Calculated properties

Q: What does DFT (r2SCAN) give for a neutral In-on-Au antisite in Au2In3Sn in P-4m2 (24-atom supercell, referenced to the pure elements)?
A: The formation energy is 1.10 eV.

Task: estimate the DFT (PBEsol) result for Ti2Cu3Si in P63/mmc (remark: without LO-TO splitting).
Answer: highest zone-center phonon frequency 410 cm-1

Task: estimate the DFT (PBEsol) result for Rh2Pt3 in I4/mmm.
Answer: density of states within about 0.4 eV of the Fermi level 1.562 states/eV per atom

Task: estimate the DFT (PBEsol) result for Ag5Al in P-3m1.
Answer: formation energy -0.04 eV/atom

Q: What does DFT (PBEsol) give for ZnCdHg6Te8 in Pm?
A: The formation energy is -0.19 eV/atom.

Task: estimate the DFT (r2SCAN) result for neutral O in an interstitial position in VCr3 in P4/mmm (32-atom host supercell).
Answer: largest shift of a host atom 0.352 Å

Q: What does PET-OMat-S (machine-learned potential) give for Sc4Ru3Rh in Fmmm?
A: The volume is 16.6 Å³/atom.

Measurements on LaFeO3 (orthorhombic perovskite, Pnma) find an ordered moment of 3.9 μB (for Fe).
Q: What does DFT (r2SCAN) give for rhombohedral LaFeO3 in R-3c?
A: The density of states within about 0.4 eV of the Fermi level is 0.188 states/eV per atom, the spin polarisation near the Fermi level is -29.57 % and the largest spin moment on one atom is 4.040 μB.

Q: What does hybrid DFT (HSE06) give for a neutral vacant K site (site 2 of 2) in K3CoN6O12 in Fm-3 (44-atom host supercell)?
A: The net spin moment of the cell is 1 μB.

Q: What does MS0 give for V8Sn in I4/mmm?
A: The computed band gap is 0.00 eV.

Q: What does hybrid DFT (HSE06) give for a neutral vacant Ni site in ordered Hf0.5Zr0.5Ni2 in F-43m (24-atom host supercell)?
A: The density of states within about 0.4 eV of the Fermi level is 0.557 states/eV per atom.

Q: What does DFT (r2SCAN) give for Cd substituting for In in Yb2Pd2In in P4/mbm (1 in 6)?
A: The substitution energy is 0.40 eV.

Task: estimate the RS-DDH result for Rb10CuAuO4Te2 in I4/mmm.
Answer: computed band gap 3.24 eV

Q: What does DFT (r2SCAN) give for HfTiZr6Pd4 in I4mm?
A: The density is 8.531 g/cm³, the mean distance to the nearest neighbour is 2.862 Å, the lattice constant a is 4.656 Å, the lattice constant c is 21.54 Å, the mean distance from Hf to its 14 nearest neighbours is 3.108 Å and the mean distance from Ti to its 14 nearest neighbours is 3.106 Å.

Q: What does vdW-DF2 give for the Cd2ZnS2Te (11-20) surface in P3m1 (10.4 Å slab) (remark: doubtful: it includes the strain energy of another functional's geometry)?
A: The surface energy is 0.16 J/m2.

Q: What does DFT (PBEsol) give for the PdCrO4 (110) surface in I41md (8.9 Å slab)?
A: The computed band gap is 0.00 eV.

Task: estimate the DFT (r2SCAN) result for NiCo4 in I4/mmm.
Answer: density of states within about 0.4 eV of the Fermi level 0.861 states/eV per atom, spin polarisation near the Fermi level -70.77 % and largest spin moment on one atom 1.901 μB

Task: estimate the N12 result for the Ag2SiSe3 (010) surface in P21/c (10.3 Å slab).
Answer: ionization energy 5.21 eV

Task: estimate the r2SCAN+rVV10 result for a Sn-on-Ta substitution in L21 TaCo2Al (substituted fraction x = 1/8).
Answer: density of states within about 0.4 eV of the Fermi level 0.220 states/eV per atom, spin polarisation near the Fermi level 95.72 %, net spin moment of the cell 15 μB and largest spin moment on one atom 1.195 μB

Q: What does PET-OMat-S (machine-learned potential) give for a Mn-on-Fe substitution (6-fold site) in La2Fe3 in P-3m1 (substituted fraction x = 1/18) (remark: doubtful: it relaxed to a cell whose proportions differ from the given one's by over 8%)?
A: The substitution energy is 0.13 eV.

Task: estimate the DFT (LDA) result for a Cd-on-Au substitution in CaAuZn3 in C2/c (substituted fraction x = 1/6) (remark: doubtful: it includes the strain energy of another functional's geometry).
Answer: substitution energy 1.03 eV

Q: What does DFT (PBEsol) give for the B5SbAs4 (11-20) surface in R3m (3.4 Å slab)?
A: The surface energy is 1.13 J/m2.

Task: estimate the DFT (PBEsol) result for Ti4Co3IrAs4 in P-43m (remark: doubtful).
Answer: hole mass (harmonic mean over directions) 0.651 m_e

Q: What does DFT (LDA) give for a Bi-on-Sb substitution (4-fold site) in La2Ni4GeSb3 in P-4m2 (substituted fraction x = 1/12) (remark: doubtful: it includes the strain energy of another functional's geometry)?
A: The substitution energy is 0.91 eV.